Calculated properties

Formula	Space group	System	Functional	Remark	Result	measured
TiNiCo2	P4/mmm, No. 123	using the TiRhCo2 cell parameters	mBEEF	doubtful	electronic DOS in a window of about ±0.2 eV centered on the Fermi energy 0.423 states/eV per atom; average Fermi velocity 3.689 10⁵ m/s; near-E_F spin polarization -84.15 %; largest atomic spin magnetic moment 1.386 μB	-
Nb3Hf3GeSi2	P-62m, No. 189	-	GAM	-	formation energy per atom -0.6 eV atom⁻¹	-
MgGeO3 (magnesium metagermanate)	R3, No. 146	R3 atomic arrangement with 62% mixed pairs	SevenNet-0 (machine-learned potential)	-	V/N 10 Å^3/atom	MgGeO3 (C2/c): volume = 10.88 Å³/atom (293 K, diffraction)
C18H10Cl2N2O4	P2_1/c, No. 14	pressurized to 2 GPa	HSE06+D3(BJ)	doubtful: the cell isn't fully relaxed	V/N 9 Å^3/atom	C18H10Cl2N2O4 (P21/c) at ambient pressure: volume = 10.73 Å³/atom (300 K, diffraction)
ordered SnCdSe0.5Te1.5	P3m1, No. 156	-	r2SCAN+rVV10	doubtful: this method may have relaxed the cell to another structure than the given one	calculated bandgap 0.0 eV	-
ordered Zr0.75Ti0.25Sb	P-6m2, No. 187	P-6m2 atomic arrangement with 50% mixed pairs	MACE-MPA-0 (machine-learned potential)	-	K_0 93 GPa	-
Zn2PN3	Cmc21	+1% biaxial strain in the (001) plane	r2SCAN	-	ΔE vs. the undeformed cell 2.509 meV atom⁻¹; mean in-plane normal stress in the tension-positive convention 3.937 GPa	-
Ba4BiTe2I	I4/mmm, No. 139	-	PBEsol	-	Debye temperature Θ_D from the average sound velocity 159.4 K	-